* Pb2Si4C3Ge3 [P3m1, No. 156]: rev-vdW-DF2 unit-cell parameter a 3.415 Å, c-axis lattice parameter 21.59 Å, calculated density 5.943 g/cm^3, average nearest-neighbour interatomic distance 2.156 Å
* WSbI [P-6m2, No. 187]: rev-vdW-DF2 unit-cell parameter a 3.368 Å, c-axis lattice parameter 14.73 Å, calculated density 9.925 g/cm^3, average nearest-neighbour interatomic distance 2.810 Å
* tetragonal BaNi2As2, external pressure of 3 GPa: PBE unit-cell parameter a 4.114 Å, c-axis lattice parameter 11.60 Å, calculated density 6.842 g/cm^3, average nearest-neighbour interatomic distance 2.562 Å, minimum first-shell coordination distance d_min of As 2.352 Å, maximum distance from As to its first-shell neighbors 2.352 Å [measured: BaNi2As2 (I4/mmm) at ambient pressure: a = 4.141, c = 11.642 Å (single crystal, 295 K, single-crystal X-ray diffraction)]
* MoSiC2 [P6_3mc, No. 186], (0001) plane strained biaxially by +2%: PBEsol unit-cell parameter a 3.154 Å, c-axis lattice parameter 10.99 Å, calculated density 5.193 g/cm^3, average nearest-neighbour interatomic distance 1.944 Å, minimum first-shell coordination distance d_min of Si 1.906 Å, maximum distance from Si to its first-shell neighbors 1.940 Å
* SnS2 [I-42d]: PBE+D3(BJ) unit-cell parameter a 5.504 Å, c-axis lattice parameter 10.48 Å, calculated density 3.825 g/cm^3, average nearest-neighbour interatomic distance 2.422 Å, shortest Sn nearest-neighbor distance 2.422 Å [measured: SnS2 (berndtite, P-3m1): density 4.5 g/cm³ (synthetic)]
* MoWS2Se2 [P-6m2], +1.5% biaxial strain in the (0001) plane: PBE+D3(BJ) unit-cell parameter a 3.259 Å, c-axis lattice parameter 12.39 Å, calculated density 7.314 g/cm^3, average nearest-neighbour interatomic distance 2.477 Å, minimum first-shell coordination distance d_min of Mo 2.524 Å, maximum distance from Mo to its first-shell neighbors 2.524 Å
* H2CoSeO5 [C2/c, No. 15], (001) plane strained biaxially by -1%: PBE unit-cell parameter a 7.016 Å, b-axis lattice constant 8.085 Å, c-axis lattice parameter 7.707 Å, calculated density 3.696 g/cm^3, average nearest-neighbour interatomic distance 1.496 Å, minimum first-shell coordination distance d_min of H 1.001 Å
* Au3AgCu4Sn4 [Amm2]: PBEsol unit-cell parameter a 5.759 Å, b-axis lattice constant 5.829 Å, c-axis lattice parameter 12.70 Å, calculated density 11.12 g/cm^3, average nearest-neighbour interatomic distance 2.672 Å
* SnPt2S2Te3Se, 2D form, uniaxial strain ε_xx = -2.4%, x ∥ shortest lattice vector: r²SCAN unit-cell parameter a 6.438 Å, b-axis lattice constant 6.598 Å, average nearest-neighbour interatomic distance 2.522 Å, vertical height h between the lowest and highest atoms 3.252 Å, minimum first-shell coordination distance d_min of S 2.385 Å, maximum distance from S to its first-shell neighbors 2.583 Å
* WTi3Se5Te3 [P3m1, No. 156], external pressure of 0.5 GPa: rVV10 unit-cell parameter a 3.554 Å, c-axis lattice parameter 26.34 Å, calculated density 6.369 g/cm^3, average nearest-neighbour interatomic distance 2.663 Å, minimum first-shell coordination distance d_min of Se 2.601 Å, maximum distance from Se to its first-shell neighbors 2.616 Å
* GaAl2Sb3 [P3m1, No. 156], external pressure of 3 GPa: PBEsol unit-cell parameter a 4.278 Å, c-axis lattice parameter 10.47 Å, calculated density 4.892 g/cm^3, average nearest-neighbour interatomic distance 2.615 Å, minimum first-shell coordination distance d_min of Al 2.620 Å, maximum distance from Al to its first-shell neighbors 2.629 Å
* In2CTe [R3m, No. 160]: PBEsol unit-cell parameter a 3.947 Å, c-axis lattice parameter 21.69 Å, calculated density 6.287 g/cm^3, average nearest-neighbour interatomic distance 2.362 Å, minimum first-shell coordination distance d_min of In 2.173 Å, maximum distance from In to its first-shell neighbors 2.304 Å
* Sr3CoIrO6 [R-3c, No. 167], (0001) plane strained biaxially by +3%: PBEsol unit-cell parameter a 9.837 Å, c-axis lattice parameter 10.82 Å, calculated density 6.699 g/cm^3, average nearest-neighbour interatomic distance 2.165 Å, minimum first-shell coordination distance d_min of O 2.030 Å, maximum distance from O to its first-shell neighbors 2.149 Å [measured: unstrained Sr3CoIrO6 (R-3c): a = 9.621, c = 11.154 Å (X-ray powder diffraction)]
* TaNbC [P3m1, No. 156], (11-20) plane strained biaxially by +1.5%: PBEsol unit-cell parameter a 3.129 Å, c-axis lattice parameter 5.008 Å, calculated density 11.32 g/cm^3, average nearest-neighbour interatomic distance 2.179 Å, minimum first-shell coordination distance d_min of Ta 2.176 Å, maximum distance from Ta to its first-shell neighbors 2.200 Å
* KI [Fm-3m], at 1.5 GPa: r²SCAN unit-cell parameter a 6.873 Å, calculated density 3.396 g/cm^3, average nearest-neighbour interatomic distance 3.437 Å, minimum first-shell coordination distance d_min of K 3.437 Å, maximum distance from K to its first-shell neighbors 3.437 Å, relative volume change -9.080 % [measured: KI (B1, Fm-3m) at ambient pressure: density 3.13 g/cm³; KI (rock-salt, Fm-3m) at ambient pressure: a = 7.07 Å (298 K)]
* FeB-type manganese monoboride [Pnma, No. 62], uniaxial [100] strain of +2%: PBE unit-cell parameter a 5.550 Å, b-axis lattice constant 2.964 Å, c-axis lattice parameter 4.093 Å, calculated density 6.486 g/cm^3, average nearest-neighbour interatomic distance 1.984 Å, minimum first-shell coordination distance d_min of Mn 2.169 Å [measured: MnB (Pnma): a = 5.563, b = 2.977, c = 4.147 Å (300 K, diffraction, on the paper's own axes); unstrained MnB (Pnma): density 6.12 g/cm³ (288 K)]
* BiVO4 [I-4m2], at 5 GPa: PBE unit-cell parameter a 3.741 Å, c-axis lattice parameter 12.10 Å, calculated density 6.350 g/cm^3, average nearest-neighbour interatomic distance 1.939 Å, V-site bond length averaged over the 6 nearest neighbours 1.889 Å [measured: BiVO4 (pucherite, Pbcn) at ambient pressure: density 6.63 g/cm³ (calculated from unit cell, X-ray)]
* GaSc3O6 [R-3, No. 148]: PBE unit-cell parameter a 5.307 Å, c-axis lattice parameter 14.79 Å, calculated density 4.151 g/cm^3, average nearest-neighbour interatomic distance 2.052 Å, minimum first-shell coordination distance d_min of Ga 2.041 Å, maximum distance from Ga to its first-shell neighbors 2.041 Å
* GaAlAsSb [Pmm2, No. 25], uniaxial [100] strain of -2.25%: PBEsol unit-cell parameter a 4.185 Å, b-axis lattice constant 4.090 Å, c-axis lattice parameter 5.958 Å, calculated density 4.777 g/cm^3, average nearest-neighbour interatomic distance 2.512 Å, minimum first-shell coordination distance d_min of Sb 2.599 Å
* HfNb2CN2 [P-3m1, No. 164]: PBEsol unit-cell parameter a 3.146 Å, c-axis lattice parameter 7.687 Å, calculated density 10.19 g/cm^3, average nearest-neighbour interatomic distance 2.200 Å
* In2GaAlSb4 [Fmm2, No. 42]: PBE unit-cell parameter a 9.103 Å, b-axis lattice constant 18.20 Å, c-axis lattice parameter 12.83 Å, calculated density 5.085 g/cm^3, average nearest-neighbour interatomic distance 2.740 Å, minimum first-shell coordination distance d_min of Al 2.701 Å
* D022 TaGa3, external pressure of 6 GPa: PBE unit-cell parameter a 3.788 Å, c-axis lattice parameter 8.631 Å, calculated density 10.46 g/cm^3, average nearest-neighbour interatomic distance 2.679 Å, minimum first-shell coordination distance d_min of Ta 2.679 Å, maximum distance from Ta to its first-shell neighbors 2.871 Å [measured: TaGa3 (I4/mmm) at ambient pressure: a = 3.79, c = 8.94 Å (diffraction)]
* InB2As3 [P-6m2, No. 187], external pressure of 2 GPa: PBE+D3(BJ) unit-cell parameter a 3.389 Å, c-axis lattice parameter 21.22 Å, calculated density 5.683 g/cm^3, average nearest-neighbour interatomic distance 2.161 Å, minimum first-shell coordination distance d_min of As 1.957 Å, maximum distance from As to its first-shell neighbors 2.713 Å
* FePt3Ni2 [Pmmm, No. 47], (001) plane strained biaxially by +1.5%: PBE unit-cell parameter a 2.758 Å, b-axis lattice constant 3.733 Å, c-axis lattice parameter 16.16 Å, calculated density 15.13 g/cm^3, average nearest-neighbour interatomic distance 2.662 Å, minimum first-shell coordination distance d_min of Ni 2.649 Å